## Ba1 Se2 Te1 [C2/c], V_{Ba}× defect, 32-atom cell
rev-vdW-DF2 results
computed E_gap (HOMO-LUMO): 0.000 eV

## Co4 Ir2 Ta1 Ti1 [Pmm2], Ta_{Ti}× defect, 32-atom cell
PBEsol results
density of states within about 0.4 eV of the Fermi energy: 0.976 states/eV per atom

## Br6 Li3 Lu1 [C2]
TASK results
computed widest band gap in the vicinity of the Fermi level: 6.208 eV
computed E_gap (HOMO-LUMO): 6.208 eV

## B1 Co1 [Pnma]
r²SCAN results
average volume per atom: 8 Å3/atom
observed: volume 7.86 Å³/atom (diffraction)

## Pt1 Se4 Te1, Li_{Pt} defect in a sheet, 12.5% Li
HSE06 results
computed widest band gap in the vicinity of the Fermi level: 0.899 eV
computed E_gap (HOMO-LUMO): 0.000 eV

## ZrTa3Ga2 [Fmm2], (110) surface, 4.5 Å film
BEEF-vdW results
remark: doubtful: it includes the strain energy of another functional's geometry
surface formation energy: 2.0 J m⁻²

## Mo3 O8 Zn2 [P63mc], Cr_{Zn} defect (4-fold site), 1 in 4
r²SCAN+rVV10 results
remark: doubtful: this method may have relaxed the cell to another structure than the given one
net μ_spin per cell: 4 μB
maximum spin magnetic moment on a single atom: 2.515 μB

## Ga3 Mg4 Pt2 [C2/m]
r²SCAN+D3(BJ)-ATM results
formation enthalpy: -0.6 eV per atom

## ReTe2, (001) film, about 13 Å thick
PBEsol results
density of states within about 0.2 eV of the Fermi energy: 0.603 states/eV per atom

## Mg2Si [P-62m], (10-10) surface, 18.2 Å film
rev-vdW-DF2 results
remark: doubtful: it includes the strain energy of another functional's geometry
surface formation energy: 1.0 J m⁻²

## Li1 Ni2 Si1 (110) surface [Fm-3m], 9.7 Å film
r²SCAN results
density of states within about 0.2 eV of the Fermi energy: 0.532 states/eV per atom

## Ta5Au [Cmmm]
HISS results
density of states within about 0.2 eV of the Fermi energy: 0.709 states/eV per atom

## Al1 Cr1 La3 S7 [P63], S_{i}× defect, 24-atom cell
r²SCAN results
remark: doubtful: the result may have an error that comes from the set-up or the analysis
maximum change in position of a host atom: 1.650 Å

## C2 Ta2 V1 (11-20) surface [R-3m], 6.1 Å film
PBEsol results
density of states within about 0.2 eV of the Fermi energy: 0.768 states/eV per atom

## Al5 As8 Ga3 [Pm], V_{Al}× defect (site 3 of 5), 32-atom cell
PBEsol results
computed widest band gap in the vicinity of the Fermi level: 0.978 eV
computed E_gap (HOMO-LUMO): 0.000 eV

## NbW3S2Se6 [Imm2], neutral Se vacancy (site 1 of 3), 24-atom cell
r²SCAN+D3(BJ) results
average outward movement of the atoms coordinating the defect site: -0.125 Å
maximum change in position of a host atom: 0.159 Å

## Br2 I1 Zr1 [Amm2], V_{Br}× defect (site 3 of 3), 32-atom cell, from the pure elements
PET-MAD-S 1.6 (machine-learned potential) results
remark: doubtful: it includes the strain energy of another functional's geometry
E_form: 3.6 eV

## Ge2 Si2 Ti3 V1 [Pmmm]
r²SCAN results
a: 3.580 Å
b-axis lattice constant: 4.432 Å
cell length c: 7.464 Å

## trirutile WV2O6, Sc_{W} defect, 1 in 4
r²SCAN+rVV10 results
substitution energy E_sub: -3.6 eV

## In1 Ni4 Sn6 (100) surface [I-42m], 10.1 Å film
PBEsol results
surface formation energy: 0.9 J m⁻²

## L10 NbIr, Ag_{Ir} defect, 1 in 16
r²SCAN results
a: 2.862 Å
cell length c: 3.888 Å
average nearest-neighbor distance at the 12-coordinate dopant site: 2.877 Å
change in cell volume per atom: 0.560 %

## Ni1 Si2 Zr2 (010) surface [C2/m], 7.7 Å film
LDA results
density of states within about 0.2 eV of the Fermi energy: 0.767 states/eV per atom

## Ba2 Hg1 Sb2 [Cmc21], V_{Sb}× defect (6-fold site), 30-atom cell, from the pure elements
SevenNet-l3i5 (machine-learned potential) results
E_form: 1.0 eV

## Pt1 S2 [Pbca], isolated sheet, 1 layer
HSE06 results
valence band maximum below the vacuum level: 6.3 eV

## Fe5Pt4Pd [P4/mmm]
PBEsol results
formation enthalpy: -0.2 eV per atom

## As2 Ba3 S8 [P-3m1]
SG4 results
remark: doubtful: it includes the strain energy of another functional's geometry
formation enthalpy: -1.1 eV per atom

## Se5 Ti1 [Cmcm], Bi_{Se} defect (3-fold site), 10% Bi
r²SCAN+D3(BJ) results
a: 3.508 Å
b-axis lattice constant: 13.79 Å
cell length c: 12.28 Å
average nearest-neighbor distance at the 3-coordinate dopant site: 2.909 Å
change in cell volume per atom: 2.393 %

## cubic perovskite BaNbO3, Ge_{Nb} defect, 7.14% Ge
r²SCAN results
a: 4.088 Å
average nearest-neighbor distance at the 6-coordinate dopant site: 1.949 Å
change in cell volume per atom: -0.897 %

## BaSr3Mg4Ag4 [Amm2]
r²SCAN results
average volume per atom: 29 Å3/atom

## Ac4 Cu4 O4 S3 Se1 [I4mm]
MACE-MPA-0 (machine-learned potential) results
formation enthalpy: -2.1 eV per atom

## Pu2O2ICl [P4mm]
sX-LDA results
maximum spin magnetic moment on a single atom: 5.020 μB

## Ir4 Mo5 Rh1 [P4/mmm]
PBEsol results
stiffness matrix element C33: 549.9 GPa
stiffness matrix element C44: 229.3 GPa
ν (Hill average): 0.265
polycrystalline P-wave velocity: 6.100 km/s
vt (polycrystal): 3.447 km/s
Debye temperature from elastic wave velocities: 468.2 K